When Sc2GaBN4 (space group Imm2) is calculated with PET-OMat-S (machine-learned potential), the volume is 10.5 Å³/atom. When MgAl2SnO6 (space group R32, #155) (at 12 GPa) is calculated with PBEsol, the volume is 9.0 Å³/atom. Experimentally, SnSb (Fm-3m) has a volume of 28.79 Å³/atom (diffraction). When rocksalt tin antimonide (space group Fm-3m, #225) is calculated with PBE, the volume is 29.6 Å³/atom. We ran PBEsol on Zr3TiO8 (space group P-4m2, #115) (at 7.5 GPa) and found that its volume is 10.3 Å³/atom. We ran TPSS on Hg3SSeTe (space group P3m1, #156) and found that its volume is 31.4 Å³/atom. Experimentally, Ni (Fm-3m) has a volume of 10.94 Å³/atom (293 K, diffraction). When Ni (nickel) (space group Fm-3m, #225) is calculated with LDA, the volume is 10.0 Å³/atom. In experiments on unstrained TiO2 (P42/mnm), the volume is 10.38 Å³/atom (diffraction). When titanium(IV) oxide-II (+0.5% uniaxial strain along [001]) is calculated with LDA, the volume is 9.9 Å³/atom. We ran rev-vdW-DF2 on WMoO4 (space group Cm) (at 1 GPa) and found that its volume is 11.1 Å³/atom. In the lab, Ba2PbO4 (I4/mmm) at ambient pressure shows a volume of 17.53 Å³/atom (diffraction). When Ruddlesden-Popper Ba2PbO4 (space group I4/mmm) (at 5 GPa) is calculated with PET-OMat-S (machine-learned potential), the volume is 17.5 Å³/atom. When Sb4Se3Te3 (space group Cm, #8) is calculated with PBE+D3(BJ), the volume is 28.5 Å³/atom. We ran SCAN on Ru2PtNi (space group P3m1, #156) (-1.5% biaxial strain in the (0001) plane) and found that its volume is 12.9 Å³/atom. When ZrSiO4 (I41/amd) at ambient pressure is measured, the volume is 10.94 Å³/atom (diffraction). When ZrSiO4 (space group Pmmm) (at 5 GPa) is calculated with r²SCAN, the volume is 10.3 Å³/atom. When TaNbC2 (space group P-6, #174) (at 7.5 GPa) is calculated with PET-OMat-S (machine-learned potential), the volume is 12.0 Å³/atom. We ran PET-OMat-S (machine-learned potential) on Ag2HfWO6 (space group C2, #5) and found that its volume is 16.9 Å³/atom. When TiSnSe4 (space group P3m1, #156) (-1% biaxial strain in the (0001) plane) is calculated with PET-MAD-S 1.6+D3(BJ) (machine-learned potential), the volume is 23.9 Å³/atom. When CdSnSe2 (space group P-6m2, #187) is calculated with rVV10, the volume is 34.6 Å³/atom. Experiment gives unstrained Li2CdSnS4 (Pmn21) a volume of 22.48 Å³/atom (296 K, diffraction). When Li2CdSnS4 (space group Pmn21) (-1.5% biaxial strain in the (010) plane) is calculated with PBE, the volume is 23.0 Å³/atom. We ran PBEsol on InBP2 (space group P3m1) (+1% uniaxial strain along [0001]) and found that its volume is 17.8 Å³/atom. We ran PBEsol on InGaAlN3 (space group Imm2, #44) and found that its volume is 12.3 Å³/atom. We ran PET-OMat-S (machine-learned potential) on ZrNb5N6 (space group R32, #155) (at 6 GPa) and found that its volume is 10.9 Å³/atom. We ran SevenNet-l3i5 (machine-learned potential) on NaZnCO3F (space group P-6m2) and found that its volume is 11.8 Å³/atom. When PtNi4 (space group R-3m, #166) (+2% biaxial strain in the (0001) plane) is calculated with PBE, the volume is 12.5 Å³/atom. We ran PBE+D2 on Al2NP (space group P-6m2, #187) and found that its volume is 19.0 Å³/atom. We ran PET-OMat-S (machine-learned potential) on Mg6Zn2CN (space group P4/mmm, #123) (-1.6% biaxial strain in the (100) plane) and found that its volume is 16.0 Å³/atom.